DFT results

rhombohedral Mg2GeSiO6 (No. 146) by r2SCAN -> calculated band gap 5.64 eV
orthorhombic AlB7N8 (No. 44) by GFN1-xTB (tight binding) (remark: doubtful: it relaxed to a cell whose proportions differ from the given one's by over 8%) -> volume 10.6 Å³ per atom
cubic K2NaYF6 (No. 225) by revPBE -> calculated band gap 6.38 eV
monoclinic IrCo (No. 6), -3% biaxial strain in the (010) plane, other dimensions held by PBE -> density of states within about 0.2 eV of the Fermi level 1.251 states/eV per atom, spin polarisation near the Fermi level -10.09 %, largest spin moment on one atom 1.509 μB, energy relative to the unstrained cell 48.20 meV/atom, mean in-plane stress, positive in tension -21.62 GPa
tetragonal TiTaO4 (No. 113), -1.5% biaxial strain in the (001) plane by AM05 -> net moment 0.16 μB per atom
BaNi2Bi2O (P4/mmm) by PW91 (remark: doubtful) -> density of states within about 0.2 eV of the Fermi level 0.669 states/eV per atom
monoclinic PdNi3Ge2Si2 (No. 6) by PBE -> volume 13.7 Å³ per atom
tetragonal antimony(V) oxide (No. 139) by PBE -> density 4.082 g/cm³, mean distance to the nearest neighbour 1.917 Å, lattice constant a 5.334 Å, lattice constant c 9.251 Å, mean distance from the Sb site to its 5 nearest neighbours 1.924 Å [expt.: Sb2O5 (C2/c): density = 6.7 g/cm³]
wurtzite boron nitride, +1.2% biaxial strain in the (0001) plane by GW (G0W0 from PBE) -> calculated band gap 6.86 eV [expt.: unstrained BN (hexagonal, P63/mmc): band gap = 6.4 eV (approximate)]
In5BN6 (Cm) by GFN1-xTB (tight binding) -> shear modulus (Hill average) 40.49 GPa, Young's modulus (Hill average) 106.8 GPa, Poisson's ratio (Hill average) 0.319, longitudinal speed of sound in a polycrystal 4.973 km/s, transverse speed of sound in a polycrystal 2.564 km/s, elastic Debye temperature 346.4 K
c-hafnia by r2SCAN+rVV10 -> volume 10.6 Å³ per atom [expt.: volume = 11.15 Å³/atom (diffraction)]
TaNbN2 (Imm2) by LDA (remark: without LO-TO splitting) -> top optical phonon 605 cm⁻¹
tetragonal La2PdZn (No. 123) by PBEsol -> density of states within about 0.2 eV of the Fermi level 0.971 states/eV per atom, mean Fermi velocity 3.806 10⁵ m/s
cubic lanthanum hexaboride (No. 221), -1.5% uniaxial strain along [001] by optB88-vdW -> volume 10.2 Å³ per atom [expt.: unstrained LaB6 (Pm-3m): volume = 10.26 Å³/atom (diffraction)]
monoclinic Hf4CN3 (No. 12), started as C2/m (form 2) by r2SCAN+rVV10 (remark: doubtful: it includes the strain energy of another functional's geometry) -> energy of formation -1.91 eV per atom
Co6ZnGeC2 (P4/mmm), +0.8% biaxial strain in the (001) plane by r2SCAN -> energy relative to the unstrained cell 1.845 meV/atom, mean in-plane stress, positive in tension 3.696 GPa
hcp iron (No. 194) by PBEsol -> density of states within about 0.2 eV of the Fermi level 1.203 states/eV per atom, mean Fermi velocity 3.755 10⁵ m/s
SnGe2SiO8 (C2/m), +1% uniaxial strain along [001] by PBEsol -> volume 9.7 Å³ per atom
tetragonal Al4P2AsSb (No. 111), -2.4% uniaxial strain along [110] by GFN1-xTB (tight binding) -> energy relative to the unstrained cell 3.571 meV/atom, uniaxial stress, positive in tension -2.258 GPa
hexagonal tantalum monocarbide (No. 187), on the lattice of MoC by PBE (remark: without LO-TO splitting) -> top optical phonon 642 cm⁻¹
Cs4PtPdC4 (P-3m1) by HSE06@PBE -> calculated band gap 2.38 eV
orthorhombic Fe2Co3Pt (No. 65) by EAM (force field) -> volume 11.4 Å³ per atom
hexagonal CaInAs (No. 194) by r2SCAN (remark: doubtful: it includes the strain energy of another functional's geometry) -> energy of formation -0.51 eV per atom
orthorhombic ordered Mg0.5Zn0.5O (No. 31) by r2SCAN (remark: doubtful: it includes the strain energy of another functional's geometry) -> energy of formation -2.30 eV per atom